Calculated properties

Within hybrid DFT (HSE06), Rh_{Mg} in magnesium cyanamide [No. 166] (sublattice concentration 1/16) is found to have a calculated largest gap near E_F of 1.714 eV, a calculated E_LUMO − E_HOMO of 1.304 eV, a net spin magnetisation per cell of 1 Bohr magnetons and a maximum atom-resolved spin moment of 0.696 Bohr magnetons.
Within MS1, neutral v_{Cl} in vanadium(III) chloride [No. 162] (periodic cell with 24 atoms) is found to have a calculated largest gap near E_F of 0.646 eV and a calculated E_LUMO − E_HOMO of 0.142 eV. Experiment gives VCl3 (R-3) a band gap of 2.08 eV (film, 1 layer, 4.3 K, scanning tunnelling spectroscopy).
Within B1WC, AsGa₅InSb₅ [No. 3] is found to have a calculated largest gap near E_F of 0.479 eV and a calculated E_LUMO − E_HOMO of 0.479 eV.
Within HSE12s, Mo substituting for Cu in CuBC4N4 [P-43m] (1 in 4) (remark: doubtful: the run may have ended in a false, metastable or unconverged electronic or spin state) is found to have a calculated largest gap near E_F of 1.423 eV.
Ba₂OTe [No. 129] was studied in hybrid DFT (HSE06), where its calculated largest gap near E_F equals 2.661 eV and its calculated E_LUMO − E_HOMO equals 2.661 eV. Experiment gives it an optical gap of 3.0 eV (approximate value).
Hg substituting for Al in delafossite AgAlO2 [R-3m] (1 in 7) was studied in rev-vdW-DF2, where its calculated largest gap near E_F equals 1.136 eV and its calculated E_LUMO − E_HOMO equals 0.000 eV. Experiment gives undoped AgAlO2 (R-3m) an optical gap of 3.6 eV (powder, diffuse reflectance).
Fe_{Ti} in ordered inverse spinel zinc orthotitanate (sublattice concentration 1/4) was studied in DFT (PBEsol) (remark: doubtful), where its calculated largest gap near E_F equals 0.637 eV. As measured, undoped Zn2TiO4 (cubic inverse spinel, Fd-3m) has an optical gap of 3.44 eV (direct Tauc plot, phase assigned within multiphase powder, diffuse reflectance Tauc plot).
Neutral Gdᵢ in gadolinium sesquichloride [No. 12] (periodic cell with 30 atoms) was studied in HSE06+SOC (remark: doubtful), where its calculated largest gap near E_F equals 0.395 eV, its calculated E_LUMO − E_HOMO equals 0.395 eV, its net spin magnetisation per cell equals 93.37 Bohr magnetons, its maximum atom-resolved spin moment equals 7.274 Bohr magnetons and its maximum absolute site-resolved orbital moment m_orb equals 0.045 Bohr magnetons. In experiments on undoped Gd2Cl3 (C2/m), the band gap is 0.85 eV (electrical measurements).